{"compound": "scandium hafnium nitride (ScHf₃N₂)", "space_group": "P3̄m1, trigonal", "system": "neutral H interstitial (Hᵢ), 36-site supercell, all Δμ = 0 relative to the elemental phases", "method": "DFT-PBEsol", "ΔEf [eV]": -1.20}
{"compound": "Ga₃AlN₂P₂", "space_group": "Amm2, orthorhombic", "system": "neutral P-on-Al antisite defect (P_{Al}), 32-site supercell, all Δμ = 0 relative to the elemental phases", "method": "hybrid DFT (HSE06)", "remark": "doubtful: it includes the strain energy of another functional's geometry", "ΔEf [eV]": 2.80}
{"compound": "intermetallic Sc₂AgGa", "space_group": "P4/mmm, tetragonal", "system": "(110) surface plane, 11.7 Å thick", "method": "r2SCAN+SOC", "surface energy per unit area [J/m2]": 1.28}
{"compound": "Y₄SnC₂Bi", "space_group": "P6̄m2, hexagonal", "method": "DFT-PBEsol", "lowest zone-centre optic mode frequency (negative when imaginary) [1/cm]": 43.81}
{"compound": "SrZnGa2Sn", "space_group": "Imm2", "method": "DFT (r2SCAN)", "ΔHf [eV per atom]": -0.41}
{"compound": "vanadium carbide (V₃C)", "space_group": "Pnma, orthorhombic", "system": "(100) surface plane, 8.2 Å thick", "method": "SevenNet-0 (machine-learned potential)", "surface energy per unit area [J/m2]": 3.65}
{"compound": "orthorhombic nickel diselenide", "system": "(100) surface plane, 4.8 Å thick", "method": "MS-PBEl", "E_vac − EF [eV]": 4.78}
{"compound": "manganese aluminum", "space_group": "P4/mmm, tetragonal", "system": "Sc replacing Mn (Sc_{Mn}), site fraction 1/16", "method": "DFT-PBEsol", "lattice parameter a [Å]": 2.744, "c [Å]": 3.475, "average distance from the dopant site to its 12 nearest neighbors [Å]": 2.735, "relative change in volume per atom [%]": 2.691}
{"compound": "silver copper bismuth fluoride (AgCu₂BiF₈)", "space_group": "I422, tetragonal", "system": "neutral Ag-on-Cu antisite defect (Ag_{Cu}), 24-site supercell, all Δμ = 0 relative to the elemental phases", "method": "DFT-PBEsol", "ΔEf [eV]": 1.24}
{"compound": "zirconium tantalum aluminum carbide (Zr₃Ta₂AlC₂)", "space_group": "P3m1, trigonal", "system": "Zn replacing Al (Zn_{Al}), site fraction 1/4", "method": "DFT (r2SCAN)", "lattice parameter a [Å]": 3.199, "c [Å]": 14.98, "average distance from the dopant site to its 12 nearest neighbors [Å]": 3.069, "relative change in volume per atom [%]": -0.011}
{"compound": "ZnFePO5", "space_group": "P-1", "system": "neutral O vacancy (site 4 of 5), 32-atom cell", "method": "PBEsol+DMFT", "largest paramagnetic-state d-shell local moment at long times [Bohr magnetons]": 4.722, "maximum short-time (τ = 0) d-shell moment [Bohr magnetons]": 4.748}
{"compound": "intermetallic MgAu₇Al₂", "space_group": "I4/mmm, tetragonal", "system": "(110) surface plane, 6.4 Å thick", "method": "DFT-PBEsol", "remark": "doubtful", "DOS within ~0.2 eV of EF [states/eV per atom]": 0.282}
{"compound": "intermetallic PtZnIn", "space_group": "F4̄3m, cubic", "system": "(110) surface plane, 10.9 Å thick", "method": "HSE12s+SOC", "remark": "doubtful: it includes the strain energy of another functional's geometry", "surface energy per unit area [J/m2]": 0.97}
{"compound": "barium copper silicide (BaCu₂Si)", "space_group": "Pmmn, orthorhombic", "system": "(100) surface plane, 8.3 Å thick", "method": "DFT (r2SCAN)", "average nearest-neighbor distance ⟨dNN⟩ [Å]": 2.580, "separation of the film's two opposite outermost atomic planes [Å]": 7.353, "minimum nearest-neighbour distance [Å]": 2.357}
{"compound": "Ti₈Al₂CN₅", "space_group": "P3̄m1, trigonal", "method": "DFT (r2SCAN)", "DOS within ~0.4 eV of EF [states/eV per atom]": 0.323}
{"compound": "PdPtCu2O4", "space_group": "P2/m", "method": "DFT (r2SCAN)", "ρ_calc [g cm⁻³]": 9.231, "average nearest-neighbor distance ⟨dNN⟩ [Å]": 1.957, "avg. distance from Pt to its 2 NNs [Å]": 1.928, "avg. distance from Pd to its 2 NNs [Å]": 1.973}
{"compound": "TaW2SnS8", "system": "neutral S vacancy (next to 1 Ta and 2 W) in a sheet, 36-atom cell", "method": "DFT (LDA)", "DOS within ~0.4 eV of EF [states/eV per atom]": 0.369}
{"compound": "intermetallic CaAu₆Zn₆", "space_group": "C2/m, monoclinic", "method": "DFT (r2SCAN)", "lattice parameter a [Å]": 10.35, "unit-cell parameter b [Å]": 9.301, "c [Å]": 5.184}
{"compound": "intermetallic Pd₁₃Al₉", "space_group": "P3̄m1, trigonal", "system": "Pt replacing Pd (Pt_{Pd}) (site 1 of 4), site fraction 1/26", "method": "r2SCAN+rVV10", "DOS within ~0.4 eV of EF [states/eV per atom]": 0.294}
{"compound": "intermetallic Ru₂Co₂NiAl₅", "space_group": "R3̄m, rhombohedral", "system": "(112̄0) surface plane, 8.2 Å thick", "method": "HSE12s", "DOS within ~0.2 eV of EF [states/eV per atom]": 0.336}
{"compound": "hafnium zirconium oxide (Hf₃ZrO)", "space_group": "Pm3̄m, cubic", "system": "N replacing O (N_{O}), 12.5% N substitution", "method": "DFT-PBEsol", "DOS within ~0.4 eV of EF [states/eV per atom]": 0.746}
{"compound": "intermetallic HfTiCu", "space_group": "P4/mmm, tetragonal", "system": "(110) surface plane, 8.6 Å thick", "method": "DFT (r2SCAN)", "DOS within ~0.2 eV of EF [states/eV per atom]": 1.115}
{"compound": "lanthanum iron zinc carbide (La₂FeZnC)", "space_group": "P4/mmm, tetragonal", "system": "Ni replacing Zn (Ni_{Zn}), site fraction 1/6", "method": "DFT-PBEsol", "DOS within ~0.4 eV of EF [states/eV per atom]": 0.737, "spin polarization around the Fermi energy [%]": -1.22, "largest atomic spin magnetic moment [Bohr magnetons]": 0.596}
{"compound": "magnesium tin oxide (MgSn₃O₄)", "space_group": "C2/m, monoclinic", "method": "r2SCAN+D3(BJ)", "remark": "doubtful", "electron band mass [m_e]": 0.68}
{"compound": "yttrium scandium indium nitride (Y₆ScInN₈)", "space_group": "P2/m, monoclinic", "system": "neutral Y-site vacancy (V_{Y}) (site 3 of 4), 32-site supercell, all Δμ = 0 relative to the elemental phases", "method": "DFT-PBEsol", "ΔEf [eV]": 9.07}
{"compound": "Li₂TeS₃", "space_group": "P2₁/c, monoclinic", "system": "(010) surface plane, 5.7 Å thick", "method": "DFT-PBEsol", "theoretical bandgap energy [eV]": 1.27, "measured": "bulk Li2TeS3 (P21/c): optical gap = 1.95 eV (at an unstated temperature, from the optical absorption spectrum)"}
{"compound": "SnGe₇Se₇Te", "space_group": "Pm, monoclinic", "system": "neutral Cu interstitial (Cuᵢ), 32-site supercell, all Δμ = 0 relative to the elemental phases", "method": "OFR2", "remark": "doubtful: it includes the strain energy of another functional's geometry", "ΔEf [eV]": 0.79}
{"compound": "calcium tin sulfide (Ca₂SnS₄)", "space_group": "Ama2, orthorhombic", "system": "neutral S-site vacancy (V_{S}) (site 3 of 3), 28-atom supercell", "method": "DSH", "theoretical largest eigenvalue gap in the neighborhood of the Fermi level [eV]": 3.459, "theoretical ε(lowest unoccupied) − ε(highest occupied) [eV]": 3.459, "measured": "undoped Ca2SnS4 (orthorhombic): band gap = 2.32 eV"}
{"compound": "Ga₂Al₂N₃P", "space_group": "R3m, rhombohedral", "system": "neutral N-on-P antisite defect (N_{P}), 32-atom supercell", "method": "v2-sregTM", "DOS within ~0.4 eV of EF [states/eV per atom]": 0.054}
{"compound": "Ga₃PAs₂", "system": "(010) slab, approximately 10 Å in thickness, {10-10}-oriented in the parent hexagonal frame, antimony in place of the outermost arsenic", "method": "hybrid DFT (HSE06)", "valence band maximum below the vacuum level [eV]": 4.27}
{"compound": "zirconium oxide (Zr₃O)", "space_group": "R3̄c, rhombohedral", "system": "Sn replacing Zr (Sn_{Zr}), site fraction 1/24", "method": "hybrid DFT (HSE06)", "DOS within ~0.4 eV of EF [states/eV per atom]": 0.388}
{"compound": "intermetallic FeCoPtNi₅", "space_group": "P4/mmm, tetragonal", "system": "neutral Fe-site vacancy (V_{Fe}), 32-atom supercell", "method": "N12", "DOS within ~0.4 eV of EF [states/eV per atom]": 1.281, "spin polarization around the Fermi energy [%]": -54.51, "total magnetization of the cell [Bohr magnetons]": 27.45, "largest atomic spin magnetic moment [Bohr magnetons]": 2.699}